First-principles data

* ZnSiO3 [#160], N substituting for O (site 1 of 3), 8.33% N: HSE06 hybrid DFT calculated widest gap near the Fermi level 2.475 eV, calculated gap between filled and empty levels 2.475 eV, net spin moment of the cell 1 μB, largest spin moment on one atom 0.588 μB
* GaB4P4Sb [#82]: DFT-LDA calculated widest gap near the Fermi level 1.038 eV, calculated gap between filled and empty levels 1.038 eV
* β-HgS [F-43m], Zn substituting for Hg, 1 in 16: HISS calculated widest gap near the Fermi level 0.960 eV, calculated gap between filled and empty levels 0.960 eV; vs lab value: HgS (F-43m): optical gap 0.54 eV (film, absorption edge from transmission and reflection)
* CoS2Cl2 [#12], Se substituting for S (3-fold site), 1 in 12: HSE06 hybrid DFT calculated widest gap near the Fermi level 1.407 eV, calculated gap between filled and empty levels 1.407 eV
* Al2BiSbO8 [#65]: PBEsol+D3(BJ) calculated widest gap near the Fermi level 0.948 eV, calculated gap between filled and empty levels 0.572 eV
* ordered In0.4Al0.6P [#8]: PBE0 calculated widest gap near the Fermi level 2.529 eV, calculated gap between filled and empty levels 2.529 eV
* NaLiSeO4 [I-4], N substituting for O, 6.25% N: evGW0@r2SCAN calculated widest gap near the Fermi level 5.142 eV, calculated gap between filled and empty levels 5.142 eV
* open-framework Si (Si24) [Cmcm], Fe substituting for Si (site 1 of 3), 1 in 36: HSE06 hybrid DFT calculated widest gap near the Fermi level 0.828 eV, calculated gap between filled and empty levels 0.828 eV; vs lab value: undoped Si (Si24, orthorhombic, Cmcm): band gap 1.3 eV (direct, approximate value)
* AuInCr4S8 [#216], neutral S-site vacancy (next to 3 Cr and 1 In), 28-atom cell: r2SCAN-L calculated widest gap near the Fermi level 0.490 eV, calculated gap between filled and empty levels 0.490 eV
* ordered MgS0.8Se0.2 [#139]: GW (G0W0@r2SCAN) calculated widest gap near the Fermi level 4.105 eV, calculated gap between filled and empty levels 4.105 eV
* ordered BaSe0.25Te0.75 [#47]: HSE06 hybrid DFT calculated widest gap near the Fermi level 2.370 eV, calculated gap between filled and empty levels 2.370 eV
* BaGa4O7 [#15], F substituting for O (site 3 of 4), 1 in 14: GAM calculated widest gap near the Fermi level 2.230 eV, calculated gap between filled and empty levels 0.000 eV
* ordered PtS0.75Se1.25, Bi substituting for Pt (site 4 of 4) in a sheet, 8.33% Bi: HISS (remark: doubtful) calculated widest gap near the Fermi level 0.845 eV
* La3CrAlS7 [P63], As substituting for S (site 1 of 3), 1 in 14: HSE06 hybrid DFT calculated widest gap near the Fermi level 1.010 eV, net spin moment of the cell 7 μB, largest spin moment on one atom 3.369 μB
* Sn3PO4F3 [#146]: HSE03 calculated widest gap near the Fermi level 4.701 eV, calculated gap between filled and empty levels 4.701 eV; vs lab value: optical gap 4.31 eV (at room temperature, by diffuse reflectance, on a powder)
* chalcopyrite CuBSe2 [#122]: PBE0 calculated widest gap near the Fermi level 3.068 eV, calculated gap between filled and empty levels 3.068 eV
* SrZrGeO5 [#15]: vdW-DF3-opt2 calculated widest gap near the Fermi level 3.585 eV, calculated gap between filled and empty levels 3.585 eV
* rock-salt CdS [#225]: r2SCAN+D3(BJ) calculated widest gap near the Fermi level 0.748 eV, calculated gap between filled and empty levels 0.748 eV; vs lab value: CdS (hexagonal (greenockite)): band gap 2.42 eV (direct)
* Mn2GeBr6 [C2/m], Fe substituting for Mn, 1 in 8: revM06 (remark: doubtful: the step to a band edge, which was taken from another method's bands, may not hold here) calculated widest gap near the Fermi level 5.605 eV, calculated gap between filled and empty levels 5.605 eV
* InGaZnO4 [#160], Ca substituting for Zn, 1 in 4: HLE16 calculated widest gap near the Fermi level 2.932 eV, calculated gap between filled and empty levels 2.932 eV; vs lab value: undoped InGaZnO4 (R-3m): band gap 3.5 eV (single crystal)
* CaTl2O4 [#63], In substituting for Tl, 1 in 12: BEEF-vdW calculated widest gap near the Fermi level 0.308 eV, calculated gap between filled and empty levels 0.308 eV
* ordered Cd0.5Zn0.5Te [#1], neutral Cd-site vacancy (site 4 of 4), 32-atom cell: HSE06 hybrid DFT calculated widest gap near the Fermi level 1.746 eV, calculated gap between filled and empty levels 0.000 eV
* ordered Ga0.875Al0.125Se0.875S0.125 [#156], Hg substituting for Ga (site 4 of 7), 1 in 21: HSE06+D3(BJ) (remark: doubtful: a missing or small moment may come from starting with too little spin, or none) calculated widest gap near the Fermi level 1.308 eV, calculated gap between filled and empty levels 0.000 eV
* K2SnHfSe4 [P2/m], In substituting for Sn, 1 in 4: DFT (PBEsol) calculated widest gap near the Fermi level 0.423 eV, calculated gap between filled and empty levels 0.000 eV